Calculated properties

Task: estimate the LAK result for TaRuC [P-62m] (remark: doubtful: it includes the strain energy of another functional's geometry).
Answer: formation energy 0.08 eV per atom

Task: estimate the PBEsol result for Ge3Se4O2 [P1] (+2.4% biaxial strain parallel to (010), zero out-of-plane strain).
Answer: lowest optical phonon at the zone centre (negative if imaginary) 42.74 cm⁻¹, mean electronic relative permittivity 7.823 and long-wavelength refractive index (mean over directions) 2.797

Task: estimate the PBEsol result for In2GeTe [I-42d] ((001) in-plane biaxial strain of -0.8%) (remark: without LO-TO splitting).
Answer: highest zone-center phonon frequency 241 cm⁻¹

Task: estimate the HSE06 result for In2S3 (indium sulfide) [R-3c].
Answer: theoretical band gap 1.45 eV
When In2S3 (I41/amd) is measured, the band gap is 2.12 eV (powder, optical characterisation).

Q: What does Tersoff (force field) give for zinc-blende SiGe [F-43m] (strained +2.4% in shear between [001] and [110])?
A: The lowest optical phonon at the zone centre (negative if imaginary) is 439.8 cm⁻¹.

Task: estimate the GW (G0W0@HSE06) result for LiBiSSe [R3m].
Answer: theoretical smallest direct gap 2.003 eV

Q: What does rigid-ion Morse (force field) give for Sc4SnO8 [C2/m] (remark: doubtful: it relaxed to a cell whose proportions differ from the given one's by over 8%)?
A: The bulk modulus is 129 GPa.

Q: What does PET-OMAD-S (machine-learned potential) give for Pb2MgSe3 [P-3m1]?
A: The elastic constant C44 is 39.11 GPa, the Poisson's ratio (Hill average) is 0.271, the longitudinal speed of sound in a polycrystal is 3.447 km/s, the transverse speed of sound in a polycrystal is 1.933 km/s and the elastic Debye temperature is 217.2 K.

Task: estimate the r²SCAN result for LaAu4In [F-43m].
Answer: volume 21.2 Å³ per atom

Q: What does PET-OMAD-S (machine-learned potential) give for Sc2Hf3N4 [P-3m1]?
A: The shear modulus (Hill average) is 123.2 GPa, the Young's modulus (Hill average) is 305.2 GPa, the elastic constant C11 is 378.9 GPa, the elastic constant C12 is 91.29 GPa, the elastic constant C13 is 113.1 GPa and the elastic constant C33 is 359.0 GPa.

Q: What does PBEsol give for Pt5GaP [P4/mmm]?
A: The formation energy is -0.49 eV per atom.

Task: estimate the LDA result for Sn3Si4C3 [R3m] ((0001) in-plane biaxial strain of +3%).
Answer: volume 17.6 Å³ per atom

Q: What does r²SCAN+rVV10 give for V2In [I4/mmm] (ε_[001] = +1.5%, uniaxial) (remark: doubtful)?
A: The Drude plasma energy (along c) is 2.030 eV.

Q: What does HSE06 give for YZrTi2P2 [I4mm]?
A: The formation energy is -1.24 eV per atom.

Task: estimate the PET-OMat-S+D3(BJ) (machine-learned potential) result for S (sulfur) [P3221] (ε_[0001] = +0.75%, uniaxial) (remark: without LO-TO splitting).
Answer: highest zone-center phonon frequency 490 cm⁻¹
Measurements on unstrained S (orthorhombic (rhombic), Fddd) find a highest zone-centre phonon of 477 cm⁻¹ (100 K, Raman-active Ag internal mode, Raman scattering).

Q: What does r²SCAN give for CaLaAsSe [R3m]?
A: The mean electron effective mass is 0.36 electron masses.